[DFT (LDA)] ordered Ge0.5Sn0.5Se2, freestanding sheet: CBM depth below vacuum = 5.87 eV
[PBE0@PBE] B3 zinc oxide: calculated direct band gap = 3.072 eV; vs experiment: band gap = 3.27 eV (zinc blende)
[DFT-PBEsol] rocksalt palladium hydride: calculated bandgap = 0.00 eV; vs experiment: band gap = 0 eV (a metal, no gap)
[rigid-ion Morse (force field)] magnesium aluminate (space group #74), +2.4% biaxial strain in the (010) plane: strain energy E_s = 14.02 meV per atom, mean in-plane stress σ_∥ (positive = tensile) = 10.01 GPa
[DFT-PBEsol] GaIn2As3 (space group Cmcm), at 1 GPa: lattice parameter a = 4.312 Å, lattice parameter b = 24.57 Å, lattice parameter c = 5.647 Å, ρ_calc = 5.821 g/cc, average nearest-neighbor distance ⟨d_NN⟩ = 2.568 Å, shortest In nearest-neighbour distance = 2.664 Å
[DFT-PBE] Ga3Cd2CoHo (space group #115), -1.5% biaxial strain in the (001) plane: lattice parameter a = 4.298 Å, lattice parameter c = 7.289 Å, ρ_calc = 8.113 g/cc, average nearest-neighbor distance ⟨d_NN⟩ = 2.695 Å, shortest Cd nearest-neighbour distance = 2.603 Å, longest Cd bond length in the first coordination shell = 3.057 Å
[PET-OMAD-S+D3(BJ) (machine-learned potential)] AlIn2Sc2N5 (space group #160): volume per atom = 10.9 Å3/atom
[DFT-PBE] molybdenum diselenide, freestanding sheet: CBM depth below vacuum = 3.88 eV
[PET-OMat-S (machine-learned potential)] CrTiNb2N4 (space group #10): modulus of rigidity (Hill average) = 99.16 GPa, E_VRH = 263.8 GPa, highest zone-center phonon frequency of the computed cell = 578.0 cm-1, Poisson's ratio ν_H in the Hill approximation = 0.330, longitudinal sound velocity v_l (polycrystalline) = 7.465 km/s, v_t (polycrystal) = 3.758 km/s
[DFT-PBEsol] V3Ge (space group #223), on the lattice of V3Sn: electronic density of states near the Fermi level (within about 0.2 eV) = 1.552 states/eV per atom
[PBE+D4] LiAg5F6 (space group #164), -1% biaxial strain in the (0001) plane: electronic density of states near the Fermi level (within about 0.4 eV) = 0.074 states/eV per atom
[DFT (LDA)] NaCl-type lithium fluoride: Poisson's ratio ν_H in the Hill approximation = 0.211, longitudinal sound velocity v_l (polycrystalline) = 7.689 km/s, v_t (polycrystal) = 4.653 km/s, θ_D from the mean sound velocity = 782.9 K; vs experiment: Poisson's ratio = 0.215 (298 K, adiabatic, Hill average of single-crystal elastic constants, ultrasonic), longitudinal speed of sound = 7.16 km/s, transverse speed of sound = 4.29 km/s (298 K), Debye temperature = 734 K (0 K)
[GLLB-SC] CdHgS2 (space group Cm), -0.5% uniaxial strain along [100]: electron effective mass = 0.10 m_0
[DFT-PBE] CoNi2GeAl2 (space group #99), -2.4% uniaxial strain along [110]: electronic density of states near the Fermi level (within about 0.2 eV) = 0.452 states/eV per atom, spin polarisation in the vicinity of the Fermi level = -0.14 %, largest atomic spin magnetic moment = 0.611 μ_B, strain energy E_s = 3.642 meV per atom, uniaxial stress σ (positive in tension) = -4.024 GPa
[DFT-PBE] Ba2SI2 (space group #72): volume per atom = 46.1 Å3/atom
[DFT-PBE] Al3Sb2Bi (space group #119) (remark: without LO-TO splitting): highest phonon wavenumber at q = 0 (without LO–TO splitting) = 316 cm-1
[SevenNet-0 (machine-learned potential)] ordered SnS0.5Se0.5 (space group #26) (remark: doubtful: it includes the strain energy of another functional's geometry): ΔH_f = -0.44 eV/atom
[rev-vdW-DF2] ordered Ge0.25Si0.75C (space group #25): electronic density of states near the Fermi level (within about 0.2 eV) = 0.185 states/eV per atom
[B3LYP] marcasite-type OsAs2: calculated bandgap = 1.66 eV; vs experiment: optical gap = 0.9 eV (300 K, direct)
[DFT-PBE] AlSc2Y3N6 (space group #8): calculated bandgap = 0.29 eV
[DFT-PBEsol] IrGdSi3 (space group #107): ρ_calc = 8.495 g/cc, average nearest-neighbor distance ⟨d_NN⟩ = 2.483 Å, lattice parameter a = 4.167 Å, lattice parameter c = 9.765 Å, mean bond length between the Gd site and its 17 nearest neighbours = 3.208 Å
[rev-vdW-DF2] Cr2OSeBr2 (space group #25), on the lattice of Cr2OSBr2: average nearest-neighbor distance ⟨d_NN⟩ = 2.292 Å, mean bond length between the Se site and its 4 nearest neighbours = 2.311 Å
[PET-OMat-S (machine-learned potential)] Ni3O4 (space group Fd-3m), +1% biaxial strain in the (001) plane: strain energy E_s = 0.083 meV per atom, mean in-plane stress σ_∥ (positive = tensile) = 0.502 GPa
[PET-OMAD-S+D3(BJ) (machine-learned potential)] Hg3S2Se (space group #5), +1% biaxial strain in the (001) plane: volume per atom = 22.5 Å3/atom